{"formula": "InLiO", "sg": "P4/mmm", "xc": "SevenNet-0 (machine-learned potential)", "remark": "without LO-TO splitting", "top zone-centre optical mode [1/cm]": 323}
{"formula": "Al3P2As", "sg": "Imm2", "xc": "LDA", "mean atomic volume [Å^3/atom]": 20.8}
{"formula": "Ti4Cr4CN7", "sg": "Amm2", "xc": "PBE", "near-Fermi-level density of states (DOS, window half-width ≈ 0.4 eV) [states/eV per atom]": 0.382, "DOS spin polarization near EF [%]": 6.46}
{"formula": "Hf2NbNiSi4", "sg": "Pm", "xc": "PBE", "mean atomic volume [Å^3/atom]": 15.7}
{"formula": "La2FeCoSi2", "sg": "P-4m2", "xc": "PET-OMat-S (machine-learned potential)", "lowest zone-centre optic mode frequency (negative when imaginary) [1/cm]": 97.75}
{"formula": "Ta2NbCN2", "sg": "P3m1", "xc": "PBE", "ρ × λ parallel to the c axis [10⁻¹⁶ Ω m²]": 105.2}
{"formula": "PdAuSn8", "sg": "C222", "case": "-0.8% equibiaxial strain in (010)", "xc": "PBEsol", "lattice constant a [Å]": 6.403, "cell length b [Å]": 11.59, "c lattice constant [Å]": 6.436, "mass density [g/cc]": 8.714, "average nearest-neighbor distance [Å]": 2.786, "minimum first-shell distance around Sn [Å]": 2.775}
{"formula": "Si3Ge5", "sg": "Pm", "case": "+2% biaxial strain in the (010) plane", "xc": "PBEsol", "lattice constant a [Å]": 6.955, "cell length b [Å]": 3.909, "c lattice constant [Å]": 13.20, "mass density [g/cc]": 4.140, "average nearest-neighbor distance [Å]": 2.424, "minimum first-shell distance around Si [Å]": 2.383}
{"formula": "Hf2Au", "sg": "I4/mmm", "xc": "PBE", "lattice constant a [Å]": 3.246, "c lattice constant [Å]": 11.70, "mass density [g/cc]": 14.93, "average nearest-neighbor distance [Å]": 2.979, "minimum first-shell distance around Au [Å]": 2.979, "d_max from Au to its first coordination shell [Å]": 3.246, "measured": "a = 3.231, c = 11.606 Å (X-ray powder diffraction)"}
{"formula": "Pt3NiSi4", "sg": "Pm", "case": "+2% equibiaxial strain in (001)", "xc": "PBE", "mean atomic volume [Å^3/atom]": 14.9}
{"formula": "Fe5Ni3Pt2", "sg": "R-3m", "xc": "RPBE", "remark": "doubtful: it includes the strain energy of another functional's geometry", "ΔHf [eV per atom]": 0.00}
{"formula": "vacancy-ordered double perovskite Cs2SnCl6", "xc": "PBE", "Poisson's ratio (Hill)": 0.279, "isotropic aggregate VP [km/s]": 2.139, "polycrystalline transverse sound velocity [km/s]": 1.185, "Debye temperature derived from elastic moduli [K]": 120.9}
{"formula": "CsPt2Se3", "sg": "R-3m", "case": "+0.5% equibiaxial strain in (0001)", "xc": "HSE06@PBE", "calculated minimum direct energy gap [eV]": 1.669}
{"formula": "AgBiS2", "sg": "R-3m", "xc": "CHGNet 0.3.0+D3(BJ) (machine-learned potential)", "remark": "without LO-TO splitting", "top zone-centre optical mode [1/cm]": 192}
{"formula": "YScTa2O8", "sg": "C2", "xc": "MACE-MPA-0 (machine-learned potential)", "lowest zone-centre optic mode frequency (negative when imaginary) [1/cm]": 97.19}
{"formula": "NbMoSe2S2", "sg": "P3m1", "case": "P3m1-ordered, unlike-pair fraction 20%", "xc": "LDA", "mean atomic volume [Å^3/atom]": 18.7}
{"formula": "Zn2SSe", "sg": "P3m1", "case": "-0.5% biaxial strain in the (0001) plane", "xc": "PET-OMAD-S (machine-learned potential)", "mean atomic volume [Å^3/atom]": 20.6}
{"formula": "GaAlO3", "sg": "Cm", "case": "+0.8% axial strain in the [001] direction", "xc": "HSEsol", "calculated minimum direct energy gap [eV]": 5.088, "measured": "GaAlO3 (alloy, R-3c): band gap 6.45 eV (film, XPS energy-loss onset)"}
{"formula": "ordered CdS0.5Se0.5", "sg": "P3m1", "xc": "LDA", "ΔHf [eV per atom]": -0.60}
{"formula": "hexagonal Y2O3", "sg": "P-3m1", "xc": "PBE0@PBE", "calculated energy gap [eV]": 6.71, "measured": "Y2O3 (bixbyite, Ia-3): band gap 5.5 eV"}
{"formula": "zinc-blende InP", "case": "-4.5% equibiaxial strain in (001)", "xc": "SCAN", "lowest zone-centre optic mode frequency (negative when imaginary) [1/cm]": 307.3}
{"formula": "SiO2", "sg": "C2/c", "case": "+3% axial strain in the [001] direction", "xc": "HSE06@PBE", "calculated energy gap [eV]": 7.22, "measured": "unstrained SiO2 (phase not stated): band gap 9.0 eV (300 K)"}
{"formula": "BaSrZr2O6", "sg": "Imm2", "case": "-1.2% axial strain in the [001] direction", "xc": "rigid-ion Morse (force field)", "E_strained − E_unstrained [meV per atom]": 1.508, "uniaxial stress (+ tensile, − compressive) [GPa]": -2.766}
{"formula": "Ni3S4", "sg": "Fd-3m", "case": "(001) biaxial strain, ε∥ = -2.4%, ε⊥ = 0", "xc": "WC", "calculated energy gap [eV]": 0.00}
{"formula": "ordered In0.25Ga0.75P", "sg": "R3m", "case": "-2.4% axial strain in the [1-100] direction", "xc": "PBE", "lattice constant a [Å]": 3.907, "c lattice constant [Å]": 39.18, "mass density [g/cc]": 4.241, "average nearest-neighbor distance [Å]": 2.394, "minimum first-shell distance around P [Å]": 2.370, "d_max from P to its first coordination shell [Å]": 2.567}
{"formula": "CoAl2", "sg": "P-3m1", "xc": "PBE", "near-Fermi-level density of states (DOS, window half-width ≈ 0.2 eV) [states/eV per atom]": 0.604, "Fermi-surface average of vF [10⁵ m/s]": 4.626, "DOS spin polarization near EF [%]": -9.39, "largest local spin magnetic moment μ_spin [μ_B]": 0.591}
{"formula": "Ga3Al2P2Sb3", "sg": "Imm2", "xc": "PBE", "me* [m₀]": 0.08}
{"formula": "Zr7C3N4", "sg": "C2/m", "case": "-0.8% equibiaxial strain in (001)", "xc": "PBE", "near-Fermi-level density of states (DOS, window half-width ≈ 0.4 eV) [states/eV per atom]": 0.268, "E_strained − E_unstrained [meV per atom]": 2.695, "average in-plane normal stress (+ tensile, − compressive) [GPa]": -4.153}
{"formula": "Mn2P2S3Te3", "case": "2D slab, biaxially strained in plane by +1%", "xc": "PBEsol", "near-Fermi-level density of states (DOS, window half-width ≈ 0.2 eV) [states/eV per atom]": 0.387, "DOS spin polarization near EF [%]": 51.07, "largest local spin magnetic moment μ_spin [μ_B]": 3.799, "E_strained − E_unstrained [meV per atom]": 1.303, "avg. in-plane σ2D (tension > 0) [N/m]": 0.755}
{"formula": "InGaSeTe", "sg": "P-6m2", "xc": "optB88-vdW", "lowest zone-centre optic mode frequency (negative when imaginary) [1/cm]": 28.59}
{"formula": "NbP2", "sg": "I4/mmm", "xc": "MACE-MPA-0 (machine-learned potential)", "mean atomic volume [Å^3/atom]": 14.3}
{"formula": "CdHgBr4", "case": "sheet", "xc": "HSE06", "calculated energy gap [eV]": 3.25}